Computed values

With PBE, we obtain for cubic double perovskite ReCrSr2O6 (biaxially strained by +1.5% in the (111) plane) (remark: doubtful) a net magnetic moment μ of 0.10 μB/atom. Experimentally, ReCrSr2O6 (Fm-3m) has a saturation moment per atom of 0.129 μB (film, magnetometry).

Calculations on ZrMoMn2Ru4 in R-3m with PBEsol yield a net magnetic moment μ of 0.99 μB/atom.

Calculations on rhombohedral Mn4Cr3CdO12 in R-3 with PBE+U yield a net magnetic moment μ of 1.20 μB/atom.

With PBEsol, we obtain for HfMnZn in Ama2 a net magnetic moment μ of 0.00 μB/atom.